First-principles data

When hexagonal MgCd$_{3}$I$_{8}$ in P6$_{3}$mc is calculated with HSE06+D3, the formation energy is -0.81 eV/atom.
When rhombohedral Zr$_{2}$Fe$_{3}$Pd in R-3m is calculated with r2SCAN, the magnetic moment is 0.00 μB/atom.
We ran r2SCAN+rVV10 on tetragonal BaSrBe$_{4}$N$_{4}$ in P4/mbm and found that its density is 4.20 g/cm³, its energy above competing phases is 0 meV/atom and its cohesive energy is 5.12 eV/atom.
When NiPtGeSi in Pmn21 is calculated with r2SCAN, the density is 10.30 g/cm³, the energy above competing phases is 30 meV/atom, the cohesive energy is 5.19 eV/atom and the states at Fermi level is 0.30 per eV per atom.
When the (001) surface of TaW3B4 in Imm2 is calculated with r2SCAN (remark: on the first side of (001), N next to W, H to B and W), the barrier to splitting adsorbed NH3 in r2SCAN is 1.49 eV, the barrier to splitting gaseous NH3 in r2SCAN is 0.27 eV, the energy of NH3's fragments side by side in r2SCAN is -0.10 eV and the transition-state energy for splitting NH3 in r2SCAN is 0.27 eV.
We ran r2SCAN on a dilute O impurity in rhombohedral ScTaC in R-3m and found that its heat of solution of O on C's site is -7.20 eV, its heat of solution of O on C's site at saturation is -0.38 eV and its change of volume by one atom of O on C's site is -4.1 Å³.
We ran r2SCAN on a (010) slab of orthorhombic Sr$_{2}$InAlO$_{5}$ in Ima2 and found that its surface energy is 1.35 J/m2.
As measured, ZnSe (F-43m) has a volume of 22.76 Å³/atom (diffraction). When orthorhombic ZnSe in Pbam is calculated with r2SCAN+rVV10, the volume is 22.7 Å³/atom.
We ran r2SCAN on ErIr2Al3 in P6/mmm, #191 and found that its energy above competing phases is 43 meV/atom and its states at Fermi level is 0.48 per eV per atom.
We ran r2SCAN on a (121) slab of orthorhombic TlAlO$_{2}$ in Pna2$_{1}$ and found that its surface energy is 0.98 J/m2.
We ran r2SCAN+U on tetragonal La$_{2}$Mg$_{36}$O$_{39}$ in P-4m2 and found that its formation energy is -3.06 eV/atom.
We ran r2SCAN on FrRu2P2 in P4/nmm, #129 and found that its formation energy is -0.35 eV/atom.
We ran HSE06 on monoclinic ThOs$_{2}$P$_{2}$ in C2/c and found that its calculated band gap is 0.00 eV.
When tetragonal RaO$_{2}$ in I4/mmm is calculated with r2SCAN+rVV10, the bulk modulus is 77 GPa.
We ran r2SCAN on a (111) slab of pyrochlore Y$_{2}$Ti$_{2}$O$_{7}$ and found that its surface energy is 1.26 J/m2.
When a (010) slab of orthorhombic Mg$_{3}$CdS$_{4}$ in Pmn2$_{1}$ is calculated with r2SCAN+rVV10, the ionization potential is 6.67 eV.
We ran r2SCAN on BaHf12C3N12 in C2/m and found that its bulk modulus is 148 GPa.
When Ba3(O2)4 in I4/mmm is calculated with r2SCAN (remark: the magnetic order is undecided), the largest atomic moment is 0.31 μB, the magnetisation is 0.00 T and the lead of parallel spins over the best other order is -1 meV per magnetic atom.
When a (100) slab of tetragonal GeS$_{2}$ in I-42d is calculated with r2SCAN, the ionization potential is 6.05 eV.
We ran r2SCAN, quasi-harmonic to first order on trigonal Zr$_{13}$Hg$_{6}$N$_{8}$ in P-3m1 and found that its mean linear thermal expansion at 300 K by r2SCAN is 8.7 10⁻⁶/K, its mean linear thermal expansion from 300 to 1000 K by r2SCAN is 9.4 10⁻⁶/K, its mean Grüneisen parameter at 300 K by r2SCAN is 1.71 and its thermal pressure coefficient at 300 K by r2SCAN is 3.87 MPa/K.
When triclinic Y$_{5}$AlTiSi$_{5}$O$_{21}$ in P1 is calculated with PBE0, the calculated band gap is 6.63 eV.
We ran r2SCAN+rVV10 on tetragonal BaCdTe$_{2}$ in I4/mcm and found that its magnetic moment is 0.00 μB/atom.
We ran r2SCAN on triclinic KPt$_{7}$CuHgSi$_{8}$ in P1 and found that its formation energy is -0.56 eV/atom.
When HfZrGe2SbTe in P4/nmm is calculated with r2SCAN+rVV10, the density is 8.74 g/cm³, the cohesive energy is 5.08 eV/atom and the states at Fermi level is 0.214 per eV per atom.